Computed values

Within LAK, RuBiO$_3$ (Pm$\bar{3}$m, cubic) is found to have a density of states within about 0.4 eV of the Fermi level of 0.791 states/eV per atom.

Within HSE06 hybrid DFT, GeIn$_2$S$_2$Te$_2$ (Pmm2, orthorhombic) (under an applied pressure of 0.5 GPa) is found to have a density of states within about 0.4 eV of the Fermi level of 0.189 states/eV per atom.

Within BEEF-vdW, NbFe$_2$Co$_8$ (C2/m, monoclinic) (shear strain of +5.4% between the [010] and [100] directions) is found to have a density of states within about 0.4 eV of the Fermi level of 1.092 states/eV per atom, a spin polarisation near the Fermi level of -42.94 % and a largest spin moment on one atom of 2.462 μB.

Sc$_{10}$Sb$_3$P$_5$Te$_2$ (Amm2, orthorhombic) was studied in DFT (PBEsol), where its density of states within about 0.4 eV of the Fermi level equals 0.270 states/eV per atom.

Fe$_2$Co$_7$Pt$_3$ (Cm, monoclinic) (biaxially strained by -3% in the (001) plane, cell otherwise fixed) was studied in HSE12s (remark: doubtful: the run may have ended in a false, metastable or unconverged electronic or spin state), where its density of states within about 0.4 eV of the Fermi level equals 0.296 states/eV per atom, its spin polarisation near the Fermi level equals -32.73 % and its largest spin moment on one atom equals 3.499 μB.

Within DFT (PBEsol), TaWNb$_2$Si$_4$Sb$_4$ (I4mm, tetragonal) is found to have a density of states within about 0.4 eV of the Fermi level of 0.298 states/eV per atom, a shear modulus (Hill average) of 101.6 GPa, a Young's modulus (Hill average) of 249.2 GPa, an elastic constant C11 of 317.5 GPa, an elastic constant C12 of 45.08 GPa and an elastic constant C13 of 90.95 GPa.

Ba$_2$PrRuO$_6$ (P4/mmm, tetragonal) (ordering with P4/mmm symmetry, 67% of pairs unlike) was studied in mBEEF, where its density of states within about 0.4 eV of the Fermi level equals 0.394 states/eV per atom, its spin polarisation near the Fermi level equals 0.64 % and its largest spin moment on one atom equals 1.445 μB. When Ba2PrRuO6 (P21/c) is measured, the ordered moment is 2.2 μB (for Pr, give or take 0.1, at 7 K, by neutron diffraction).

Within r2SCAN meta-GGA, In$_6$AlSb$_3$As$_4$ (R3m, rhombohedral) (remark: doubtful) is found to have a density of states within about 0.4 eV of the Fermi level of 0.466 states/eV per atom.

Within revTPSS, Al$_3$Ga$_4$N$_4$P$_3$ (Imm2, orthorhombic) is found to have a density of states within about 0.4 eV of the Fermi level of 0.075 states/eV per atom.

Within r²SCAN+rVV10, Au$_2$AgPd$_7$Sn$_2$ (Cm, monoclinic) is found to have a density of states within about 0.4 eV of the Fermi level of 0.409 states/eV per atom.

Within PBEsol+U+SOC, La$_2$Cu$_2$S$_5$ (P4$_2$/m, tetragonal) is found to have a density of states within about 0.4 eV of the Fermi level of 0.322 states/eV per atom.

Zr2Ti2Ru3N7 (R3m) (-1.5% biaxial strain in the (0001) plane) was studied in r2SCAN meta-GGA, where its density of states within about 0.4 eV of the Fermi level equals 0.341 states/eV per atom, its energy relative to the unstrained cell equals 7.871 meV/atom and its mean in-plane stress, positive in tension equals -7.711 GPa.

Within vdW-DF2, NbSn2PtTe8 (P2/m) is found to have a density of states within about 0.4 eV of the Fermi level of 0.588 states/eV per atom.

Within mTASK, Pd$_3$Te$_8$ (R$\bar{3}$, rhombohedral) is found to have a density of states within about 0.4 eV of the Fermi level of 0.468 states/eV per atom.

Within optB88-vdW+U, SrFeCr$_2$O$_8$ (P$\bar{3}$m1, trigonal) (remark: doubtful: the run may have ended in a false, metastable or unconverged electronic or spin state) is found to have a density of states within about 0.4 eV of the Fermi level of 0.233 states/eV per atom, a spin polarisation near the Fermi level of -99.97 % and a largest spin moment on one atom of 4.037 μB.

Ta$_2$MnPd$_9$ (I4/mmm, tetragonal) (ordering with I4/mmm symmetry, 56% of pairs unlike) was studied in HSE06 hybrid DFT, where its density of states within about 0.4 eV of the Fermi level equals 0.288 states/eV per atom, its spin polarisation near the Fermi level equals 15.26 % and its largest spin moment on one atom equals 4.547 μB.

Cu$_4$AlGa (Pmc2$_1$, orthorhombic) (at the lattice parameters of Au$_4$AlGa) was studied in DFT (PBEsol), where its density of states within about 0.4 eV of the Fermi level equals 0.309 states/eV per atom.

Within optB88-vdW, Ti$_2$TaNbCo$_4$Al$_4$ (Cm, monoclinic) (biaxially strained by +3% in the (001) plane, cell otherwise fixed) is found to have a density of states within about 0.4 eV of the Fermi level of 0.817 states/eV per atom.

La$_6$Sb$_3$PSe$_2$ (C2/m, monoclinic) (at the lattice parameters of La$_6$As$_3$PSe$_2$) was studied in DFT (PBEsol), where its density of states within about 0.4 eV of the Fermi level equals 0.347 states/eV per atom, its shear modulus (Hill average) equals 41.41 GPa, its Young's modulus (Hill average) equals 108.3 GPa, its Poisson's ratio (Hill average) equals 0.307, its longitudinal speed of sound in a polycrystal equals 4.645 km/s and its transverse speed of sound in a polycrystal equals 2.449 km/s.

KRuO$_3$ (Pm$\bar{3}$m, cubic) was studied in AM05, where its density of states within about 0.4 eV of the Fermi level equals 0.767 states/eV per atom.

GeSnC (Imma, orthorhombic) was studied in optB86b-vdW (remark: doubtful: the cells may differ in a second way, such as a distortion that only some of them made, so their differences needn't come from the stated change), where its density of states within about 0.4 eV of the Fermi level equals 0.265 states/eV per atom.

YZnPb (P6$_3$/mmc, hexagonal) was studied in WC, where its density of states within about 0.4 eV of the Fermi level equals 0.205 states/eV per atom.

Within r²SCAN+D3(BJ), NbWS2Se2 (Pm) (+0.8% biaxial strain in the (001) plane) is found to have a density of states within about 0.4 eV of the Fermi level of 0.344 states/eV per atom, an energy relative to the unstrained cell of 1.803 meV/atom and a mean in-plane stress, positive in tension of 1.934 GPa.

Within r²SCAN+rVV10, Ca3Fe2O4Cl2 (I4/mmm) is found to have a density of states within about 0.4 eV of the Fermi level of 0.177 states/eV per atom, a spin polarisation near the Fermi level of -53.48 % and a largest spin moment on one atom of 3.367 μB.

Within r2SCAN meta-GGA, LaYRh$_2$In$_4$ (C2/m, monoclinic) (under an applied pressure of 3 GPa) is found to have a density of states within about 0.4 eV of the Fermi level of 0.462 states/eV per atom.

Within DFT (PBEsol), LiZrPdTl (P$\bar{4}$3m, cubic) is found to have a density of states within about 0.4 eV of the Fermi level of 0.326 states/eV per atom.

Within r2SCAN meta-GGA, ZrNbSe3Te (Pm) (+1.5% biaxial strain in the (001) plane) is found to have a density of states within about 0.4 eV of the Fermi level of 0.526 states/eV per atom.

Zr$_3$NbMg$_2$C$_2$ (P$\bar{3}$m1, trigonal) (ordering with P3m1 symmetry, 0% of pairs unlike) was studied in HSE06 hybrid DFT, where its density of states within about 0.4 eV of the Fermi level equals 0.506 states/eV per atom.

Sc$_6$Co$_3$AsP$_2$ (C2, monoclinic) was studied in DFT (PBEsol), where its density of states within about 0.4 eV of the Fermi level equals 0.718 states/eV per atom.

Within r²SCAN+SOC, Hf3NbO8 (Cmmm) (+4.5% uniaxial strain along [010]) is found to have a density of states within about 0.4 eV of the Fermi level of 0.398 states/eV per atom.

Within DFT-LDA, MoSeTe (P$\bar{1}$, triclinic) is found to have a density of states within about 0.4 eV of the Fermi level of 0.361 states/eV per atom.

CaAg$_5$AlGa (Cmcm, orthorhombic) (at the lattice parameters of CaPd$_5$AlGa) was studied in r2SCAN meta-GGA, where its density of states within about 0.4 eV of the Fermi level equals 0.292 states/eV per atom.